Simulation summary

KSc4SbS4 in P63/mmc | r2SCAN | magnetic moment per atom 0.0 μB per atom
SnGeSi2 in Pna21 | r2SCAN | enthalpy of formation 0.1 eV per atom
magnesium molybdenum oxide MgMoO<sub>4</sub> in #2 | r2SCAN | volume 18 Å^3/atom [measured: MgMoO4 (C2/m): volume = 13.23 Å³/atom (293 K, diffraction)]
cesium iron oxide CsFeO<sub>4</sub> in #62 | r²SCAN, contact part | contact contribution to the magnetic hyperfine field at the Fe site 3.3 T